Simulation summary

| Compound | Space group | Functional | Volume per atom [Å³/atom] | lab value |
|---|---|---|---|---|
| D019 SnMg₃ | - | MACE-MPA-0 (machine-learned potential) | 22.8 | - |
| chalcopyrite InCuSe₂ | - | DFT (PBEsol) | 24.1 | volume 24.30 Å³/atom (293 K, diffraction) |
| AlGaNAs | No. 17 | DFT (PBE) | 16.5 | - |
| ordered Zr₀.₅Ti₀.₅O₂ | No. 31 | r2SCAN meta-GGA | 18.9 | - |